First-principles data

[vdW-DF-cx] alpha-silver gallium oxide, Mo_Ga defect, substituted fraction x = 1/7: theoretical largest energy gap near the Fermi level = 0.848 eV, theoretical HOMO-LUMO energy gap ΔE_HL = 0.000 eV; vs experimental value: undoped AgGaO2 (R-3m): optical gap 2.4 eV (powder, optical onset)
[DFT-LDA] Ga4Al2AsSb5 [P1]: theoretical largest energy gap near the Fermi level = 0.497 eV, theoretical HOMO-LUMO energy gap ΔE_HL = 0.497 eV
[HSE] α-PbO2-type germanium dioxide, Bi_Ge defect, substituted fraction x = 1/8 (remark: doubtful: a missing or small moment may come from starting with too little spin, or none): theoretical largest energy gap near the Fermi level = 1.675 eV, theoretical HOMO-LUMO energy gap ΔE_HL = 0.000 eV, cell spin magnetic moment = 0.000 Bohr magnetons, maximum site-projected spin moment = 0.000 Bohr magnetons; vs experimental value: undoped GeO2 (rutile, P42/mnm): band gap 4.6 eV
[HISS] ordered PdSe0.5S1.5 [Pc], neutral V_Se defect, supercell of 24 atoms: theoretical largest energy gap near the Fermi level = 0.840 eV, theoretical HOMO-LUMO energy gap ΔE_HL = 0.840 eV
[HSE] Ga8P7As [R3], N substituting for P (site 3 of 3), 1 in 14: theoretical largest energy gap near the Fermi level = 0.642 eV, theoretical HOMO-LUMO energy gap ΔE_HL = 0.642 eV
[DD-r2SCANH] pyrite-type zinc peroxide, Fe_Zn defect, 25% Fe doping: theoretical largest energy gap near the Fermi level = 1.258 eV, theoretical HOMO-LUMO energy gap ΔE_HL = 1.258 eV, cell spin magnetic moment = 0.000 Bohr magnetons, maximum site-projected spin moment = 3.077 Bohr magnetons; vs experimental value: ZnO2 (Pa-3): band gap 4.6 eV (nanostructure, optical absorption)
[DD-RSH-CAM] hafnium zirconium tin selenide Hf2ZrSn2Se10 [P-3m1], neutral Se_Sn defect, supercell of 45 atoms: theoretical largest energy gap near the Fermi level = 1.194 eV, theoretical HOMO-LUMO energy gap ΔE_HL = 1.194 eV
[r2SCAN+rVV10] SO3 [P21/c]: theoretical largest energy gap near the Fermi level = 6.148 eV, theoretical HOMO-LUMO energy gap ΔE_HL = 6.148 eV
[HSE] K2H2VOF5 [C2/c], neutral v_O defect, supercell of 44 atoms: theoretical largest energy gap near the Fermi level = 3.223 eV, theoretical HOMO-LUMO energy gap ΔE_HL = 3.223 eV, cell spin magnetic moment = 8 Bohr magnetons, maximum site-projected spin moment = 1.634 Bohr magnetons
[HSE] cinnabar-type cadmium telluride, Ca_Cd defect, substituted fraction x = 1/12: theoretical largest energy gap near the Fermi level = 1.066 eV, theoretical HOMO-LUMO energy gap ΔE_HL = 1.066 eV; vs experimental value: undoped CdTe (sphalerite, F-43m): band gap 1.5 eV (at Γ)
[HSE] SnGe6S3Te4 [Cm]: theoretical largest energy gap near the Fermi level = 0.443 eV, theoretical HOMO-LUMO energy gap ΔE_HL = 0.443 eV
[HSE] potassium gold cobalt oxide K2AuCoO4 [Pm], Mn_Co defect, substituted fraction x = 1/4: theoretical largest energy gap near the Fermi level = 3.559 eV, theoretical HOMO-LUMO energy gap ΔE_HL = 3.559 eV, cell spin magnetic moment = 10 Bohr magnetons, maximum site-projected spin moment = 3.372 Bohr magnetons
[HSE] Mo2S2SeTe, Br_Se defect in a sheet, substituted fraction x = 1/6: theoretical largest energy gap near the Fermi level = 0.762 eV, theoretical HOMO-LUMO energy gap ΔE_HL = 0.752 eV, cell spin magnetic moment = 1 Bohr magnetons, maximum site-projected spin moment = 0.521 Bohr magnetons
[DD-RSH-CAM] CaV2O5 [Pmmn] (remark: doubtful): theoretical largest energy gap near the Fermi level = 5.142 eV
[mBJ] scandium vanadate (ScVO4) [C2/c]: theoretical largest energy gap near the Fermi level = 3.147 eV, theoretical HOMO-LUMO energy gap ΔE_HL = 3.147 eV; vs experimental value: ScVO4 (I41/amd): optical gap 3.49 eV (77 K, lowest band of the luminescence excitation spectrum)
[r2SCAN50] Cs3Li3As2 [R-3m]: theoretical largest energy gap near the Fermi level = 4.016 eV, theoretical HOMO-LUMO energy gap ΔE_HL = 4.016 eV
[r2SCANh] cadmium zinc oxide Cd3Zn4O7 [Cm], Mg_Zn defect (site 1 of 4), substituted fraction x = 1/12: theoretical largest energy gap near the Fermi level = 1.040 eV, theoretical HOMO-LUMO energy gap ΔE_HL = 1.040 eV
[r²SCAN] rhombohedral perovskite BiAlO3, Pt_Al defect, substituted fraction x = 1/8: theoretical largest energy gap near the Fermi level = 2.103 eV, theoretical HOMO-LUMO energy gap ΔE_HL = 0.000 eV
[r2SCAN+rVV10] W2OF8 [C2/m], neutral F vacancy (site 3 of 3), 33-atom cell: theoretical largest energy gap near the Fermi level = 4.491 eV, theoretical HOMO-LUMO energy gap ΔE_HL = 0.000 eV
[HSE] lithium copper aluminum selenide LiCuAl2Se4 [I-4], neutral Al_Cu defect, supercell of 64 atoms: theoretical largest energy gap near the Fermi level = 1.765 eV, theoretical HOMO-LUMO energy gap ΔE_HL = 1.114 eV
[HISS] bismuth indate (BiInO3) [Pnma]: theoretical largest energy gap near the Fermi level = 4.377 eV, theoretical HOMO-LUMO energy gap ΔE_HL = 4.377 eV
[HSE] fergusonite lutetium tantalate [C2/c], P_O defect (3-fold site), substituted fraction x = 1/16: theoretical largest energy gap near the Fermi level = 1.524 eV, theoretical HOMO-LUMO energy gap ΔE_HL = 1.524 eV, cell spin magnetic moment = 1 Bohr magnetons, maximum site-projected spin moment = 0.448 Bohr magnetons
[B3PW91] LiBC2O4F2 [Cmcm], neutral V_C defect, supercell of 40 atoms: theoretical largest energy gap near the Fermi level = 5.047 eV, theoretical HOMO-LUMO energy gap ΔE_HL = 5.047 eV
[TM] strontium bismuth oxide SrBi2O6 [P-31m], Ge_Bi defect, substituted fraction x = 1/6: theoretical largest energy gap near the Fermi level = 1.157 eV, theoretical HOMO-LUMO energy gap ΔE_HL = 0.000 eV; vs experimental value: undoped SrBi2O6 (P-31m): optical gap 2.0 eV (diffuse reflectance)